Task: estimate the r2SCAN-L result for Zr2Nb2CN3 (space group Imm2).
Answer: density of states within about 0.2 eV of the Fermi level 0.492 states/eV per atom

Q: What does DFT (LDA) give for tetragonal NiAgCo₂ (space group P4/mmm) (remark: doubtful)?
A: The mean Fermi velocity is 2.303 10⁵ m/s.

Task: estimate the PBEsol+DMFT result for MnNiSeS (space group Pmm2) (+1% uniaxial strain along [010]).
Answer: largest lasting moment of a d shell in the paramagnet 1.450 μB, largest instantaneous moment of a d shell 2.507 μB and mass enhancement of the quasiparticles 2.198

Q: What does optB86b-vdW give for orthorhombic Co₅Mo (space group Cmmm)?
A: The density of states within about 0.2 eV of the Fermi level is 1.291 states/eV per atom, the spin polarisation near the Fermi level is -30.70 % and the largest spin moment on one atom is 1.282 μB.

Task: estimate the DFT-r2SCAN result for rhombohedral BiCuRb₂Cs₃Sb (space group R3m) (P = 4 GPa).
Answer: hole mass (harmonic mean over directions) 0.985 m_e

Task: estimate the PET-OMat-S (machine-learned potential) result for rhombohedral In₂Zr₃ (space group R-3m).
Answer: elastic constant C44 36.65 GPa, Poisson's ratio (Hill average) 0.393, longitudinal speed of sound in a polycrystal 4.023 km/s, transverse speed of sound in a polycrystal 1.690 km/s and elastic Debye temperature 200.9 K

Task: estimate the GLLB-SC result for triclinic Cd₂AuAg₃O₈ (space group P-1).
Answer: calculated band gap 1.69 eV

Q: What does DFT-PBEsol give for monoclinic VHfO₄ (space group C2/m) (+2.4% (001) biaxial strain) (remark: doubtful: the gap is so narrow that the bands may be inverted)?
A: The hole mass (harmonic mean over directions) is 3.642 m_e.

Q: What does DFT-PBEsol give for hexagonal WNiSb₂ (space group P6₃/mmc) (remark: without LO-TO splitting)?
A: The highest zone-center phonon frequency is 228 cm⁻¹.

Q: What does rev-vdW-DF2 give for monoclinic PtGe₂O₄ (space group P2₁/c) (remark: doubtful: the gap is so narrow that the bands may be inverted)?
A: The mean electron effective mass is 0.43 electron masses.

Q: What does GAM give for Zr2MnIr2CuAl2 (space group Fmm2)?
A: The formation energy is -0.45 eV per atom.

Task: estimate the DFT-HSE06 result for anticotunnite Li₂O (under biaxial strain of +3% in the (100) plane, other dimensions fixed).
Answer: calculated band gap 6.83 eV
Experiment gives unstrained Li2O (Fm-3m) a band gap of 8.0 eV.